First-principles data

Cd6S2SeTe3 (space group Cm) by GW (G0W0@r2SCAN) => calculated bandgap 1.27 eV
InAl4AsSb4 (space group R3m) by HSE06 => calculated bandgap 0.54 eV
HfTaSe (space group P4/nmm), 2D sheet, 1 monolayer by HSE03 => calculated bandgap 0.00 eV
CsTiTe2 (001) (space group C2/c), 8.8-Å-thick slab by LDA => calculated bandgap 0.23 eV
RuAg6IrPd (space group Imm2) by TM => calculated bandgap 0.00 eV
Ti4Nb3 (space group I4/mmm), (110) surface, 4.6 Å film by HISS => calculated bandgap 0.00 eV
PbSn3Se4 (space group Pm) by HSE06 => calculated bandgap 0.84 eV
LiIn2Se3I (space group P1) by HSE06 => calculated bandgap 2.18 eV
Y2AuP2O (110) (space group C2/m), 7.7-Å-thick slab by HSE06 => calculated bandgap 0.64 eV
inverse Heusler Mn2CoGa (space group F-43m), (110) surface, 4.0 Å film by HISS => calculated bandgap 0.00 eV; vs experiment: bulk Mn2CoGa (F-43m): band gap = 0 eV (metallic, no gap)
Ni3CuSn3 (010) (space group Cm), 6.1-Å-thick slab by HSE06 => calculated bandgap 0.00 eV
HfNb4N5 (100) (space group I4/m), 10.5-Å-thick slab by EV93 => calculated bandgap 0.00 eV
IrNi4, thin (100)-oriented layer, thickness ≈ 8 Å, indexed as {310} in the underlying cubic cell, Cu substituted for the outermost Ni by PBEsol => calculated bandgap 0.00 eV
LuBiO4 (space group P2/c) by HISS => calculated bandgap 2.69 eV
La3Pt4Zn4 (space group Immm) by PBEsol => calculated bandgap 0.00 eV
Zr6O3N (space group R3) by HSE06 => calculated bandgap 0.00 eV
HfTaIr6 (space group Fm-3m) by sX-LDA => calculated bandgap 0.00 eV
Ta3MoW4B4 (space group Amm2) by PBEsol => calculated bandgap 0.00 eV
MgSc2B6 (space group P6/mmm), (10-10) surface, 4.7 Å film by HSEsol => calculated bandgap 0.00 eV
Ti2Si (10-10) (space group P-62m), 17.7-Å-thick slab by LDA => calculated bandgap 0.00 eV
CuAsO4 (110) (space group I4_1md), 6.7-Å-thick slab by HSE06 => calculated bandgap 1.47 eV
K2PdS2 (100) (space group Pbam), 13.6-Å-thick slab by HISS => calculated bandgap 2.01 eV
TaNbWSi6 (010) (space group Fmm2), 8.0-Å-thick slab by r2SCAN => calculated bandgap 0.00 eV
CoPt2 (110) (space group I4/mmm), 3.8-Å-thick slab by HSE03 => calculated bandgap 0.00 eV